Crystal, Space group, expt., Functional, Result
RuScP, Pnma, -, r2SCAN, cell volume per atom 15.0 Å³ per atom
LaGeBO5, P3_1, -, r2SCAN, formation energy -2.78 eV/atom
Sn5Nb3Cs2I, P-6m2, -, r2SCAN, formation energy -0.39 eV/atom
ZrSe3, Cmcm, -, r2SCAN+rVV10, magnetic moment 0.00 μB/atom
Rh2Y3B14, P2/m, -, r2SCAN, magnetic moment 0.00 μB/atom
KAcO2, R-3m, -, r2SCAN, calculated density 6.14 g/cm3; crystal binding energy relative to isolated atoms 5.29 eV/atom
Sr4Sb2O, I4mm, -, r2SCAN+rVV10, magnetic moment 0.00 μB/atom
ZnAl2S4, I-42m, ZnAl2S4 (Fd-3m): volume = 17.88 Å³/atom (diffraction), r2SCAN, cell volume per atom 20.7 Å³ per atom
BiSI, Pnma, smallest direct gap = 1.63 eV (room-temperature photoluminescence peak), HSE06, computed lowest direct bandgap 2.58 eV
ZnRhSb, F-43m, -, isotropic Eliashberg theory in PBEsol, isotropic Eliashberg T_c 4.4 K
Ni17Co3Nb3P6, R3m, -, r2SCAN, net transport spin polarization along the majority-spin direction 0.0 %; smallest unscreened plasma frequency for any polarisation direction 1.21 eV; free-carrier plasma frequency along the direction where it is highest 1.38 eV; ρλ figure of merit 37.1 10⁻¹⁶ Ω m²; best-axis ρλ product 34.1 10⁻¹⁶ Ω m²; product of bulk resistivity and mean free path along the least favourable axis 44.8 10⁻¹⁶ Ω m²
Y2SI2, R-3m, -, r2SCAN+rVV10, cell volume per atom 29.6 Å³ per atom